Simulation summary

With r2SCAN, we obtain for the Fe-Pd compound FePd$_3$ (I4/mmm) a bulk modulus B$_0$ of 184 GPa. As measured, FePd3 (atomically ordered cubic (Cu3Au type), Pm-3m) has a bulk modulus of 188 GPa (single crystal, high-pressure single-crystal neutron diffraction).
Calculations on a (1 0 0) slab of Ti$_3$TaC$_4$ (titanium tantalum carbide) (Pm$\bar{3}$m) (sites: 1) with RPA, on RPBE's structures yield an E$_{ads}$(H) from the RPA of -0.24 eV.
Calculations on AgTa$_4$S$_8$ (silver tantalum sulfide) (P6$_3$mc) with r2SCAN yield a cell volume per atom of 21.4 Å³ per atom.
Calculations on ZnTa$_3$Se$_6$ (zinc tantalum selenide) (P6$_3$22) with r2SCAN yield a magnetization M of 0.00 Bohr magnetons per atom.
Calculations on Sr$_2$YGa$_2$S$_6$F (2 0 1) (P$\bar{4}$2$_1$m) with r²SCAN+rVV10 yield an ionization potential (IP) of 5.89 eV.
With r²SCAN, with faces that a learned potential relaxed and DFT didn't, we obtain for Y$_4$Te$_5$ (yttrium telluride) (I4/m) (face: (0 0 1)) an energy of formation of a 5 nm nanocrystal based on surface slabs optimised with an ML potential instead of DFT of -1.486 eV/atom.
Calculations on a (1 0 $\bar{2}$) slab of Li$_2$HgAl$_2$S$_5$ (lithium mercury aluminum sulfide) (C2) with r2SCAN yield a γ$_{surf}$ of 0.59 J/m2.
With r2SCAN, we obtain for Sc$_2$GaTe (scandium gallium telluride) (P6$_3$/mmc) a bulk modulus B$_0$ of 70 GPa.
With r2SCAN, we obtain for H$_{i}$ in Y$_2$MgB$_4$O$_{10}$ (P2$_1$/c) a single-atom hydrogen binding energy in the host of -2.88 eV, a V(host + one H atom) − V(host) of 2.0 Å^3 and a ΔM$_{tot}$ of the cell on adding one H atom of 1 μB.
With r²SCANh, we obtain for Cu$_4$Mg$_8$Al$_3$SiSe$_{16}$ (Cmm2) a calculated SOC-corrected band gap of 1.34 eV, a D$_{calc}$ of 3.95 g/cm³ and a formation energy ΔE$_{cp}$ relative to the most competing phases of 62 meV/atom.
Calculations on Cu$_3$MoAsSe$_3$ (Pma2) with r2SCAN yield a D$_{calc}$ of 5.70 g/cm³, a formation energy ΔE$_{cp}$ relative to the most competing phases of 11 meV/atom and an E$_{coh}$ of 3.80 eV/atom.
With r2SCAN, we obtain for Rb3MnRh2Sn4O14 (P-1) a cell volume per atom of 16.6 Å³ per atom.